Crystal & Functional & Atomic volume [Å^3/atom] & measured \\
\hline
leiteite (ZnAs₂O₄) & r2SCAN meta-GGA & 14.6 & volume 14.33 Å³/atom (diffraction) \\